[r²SCAN] Ti2VMo2 (space group I4/mmm): mean atomic volume = 15.6 A^3/atom
[r²SCAN] Li₆Mg₂GeS₆ (space group R3̄): mean atomic volume = 16.6 A^3/atom
[HSE06] zinc-blende beryllium telluride: mean atomic volume = 22.4 A^3/atom
[r2SCAN+rVV10] Zr3SeS5 (space group Cm): mean atomic volume = 22.7 A^3/atom
[r2SCAN+rVV10] ZnBe₂Se₃ (space group R3m): mean atomic volume = 18.8 A^3/atom
[r²SCAN] rock-salt CaSe (space group Fm-3m): mean atomic volume = 26.1 A^3/atom
[r²SCAN] ZrNb₂C₃ (space group P3̄m1): mean atomic volume = 11.8 A^3/atom
[r²SCAN] AuAlSeS (space group R3m): mean atomic volume = 21.1 A^3/atom
[r²SCAN] Ir5Al3 (space group P4/mmm): mean atomic volume = 13.7 A^3/atom
[r²SCAN] SnV6O8F6 (space group C2/m): mean atomic volume = 12.8 A^3/atom
[r²SCAN] Bi₃Rh₃O₁₁ (space group Pmn2₁): mean atomic volume = 12.5 A^3/atom
[r2SCANh] AlNb3O6 (space group P6322): mean atomic volume = 10.9 A^3/atom
[r2SCAN+U] FeV2O6 (space group C2/c): mean atomic volume = 13.7 A^3/atom
[r²SCAN] Sc3AlB4N2 (space group R-3m): mean atomic volume = 9.9 A^3/atom
[r2SCAN+rVV10] silicon monoselenide (space group Cmc2₁): mean atomic volume = 24.4 A^3/atom
[HSE06] Al₂Ge₃O₉ (space group P2/m): mean atomic volume = 10.6 A^3/atom
[r²SCAN] Hg₄Ni₄OF₁₃ (space group F4̄3m): mean atomic volume = 12.9 A^3/atom
[r2SCAN+rVV10] CaPt₃S₄ (space group Pm3̄n): mean atomic volume = 18.0 A^3/atom
[r²SCAN] VGe (space group Pnma), spin polarization neglected: mean atomic volume = 14.3 A^3/atom
[r²SCAN] YIn₄O₆ (space group I4/mmm): mean atomic volume = 16.8 A^3/atom
[HSE06] Zn₄H₂SCl₄ (space group I4̄): mean atomic volume = 24.6 A^3/atom
[r²SCAN] CoAlB₄ (space group Cmmm), spin polarization neglected: mean atomic volume = 8.1 A^3/atom
[r²SCAN] Li3GeAs3Te7 (space group P1): mean atomic volume = 27.5 A^3/atom
[r²SCAN] NbVO₅ (space group P4/nmm): mean atomic volume = 13.3 A^3/atom
[r2SCAN+rVV10] tin monoxide (space group R3): mean atomic volume = 18.3 A^3/atom [experiment: SnO (P4/nmm): volume = 17.48 Å³/atom (diffraction)]
[r²SCAN] Cu₃NiPd₂O₆ (space group Pmmm): mean atomic volume = 11.2 A^3/atom
[r2SCAN+rVV10] TeSe₅ (space group P1): mean atomic volume = 28.4 A^3/atom
[HSE06] Zn3(PO4)2 (space group C2): mean atomic volume = 13.4 A^3/atom [experiment: Zn3(PO4)2 (C2/c): volume = 12.80 Å³/atom (diffraction)]
[r2SCAN+rVV10] Ag₃Sn₂Si₃P₆ (space group I4̄3m): mean atomic volume = 19.9 A^3/atom [experiment: volume = 19.60 Å³/atom (diffraction)]
[r²SCAN] YZr₂Co₂NiSb₃ (space group P3m1): mean atomic volume = 19.4 A^3/atom
[HSEsol] Rb₄LiSn₈TeI₂Cl₁₇ (space group P1): mean atomic volume = 31.8 A^3/atom
[r2SCAN+U] V2P2O7 (space group P21/c): mean atomic volume = 11.5 A^3/atom